When TaFePt2(100) (space group I4/mmm, tetragonal) (7.7 Å thick film) is calculated with PBEsol, the magnetic moment per atom is 0.5 μB/atom. We ran PBEsol on MnRhP (space group Pnma, orthorhombic) and found that its magnetic moment per atom is 1.0 μB/atom. Experiment gives MnRhP (P-62m) a saturation moment per atom of 1 μB (4.2 K, magnetization).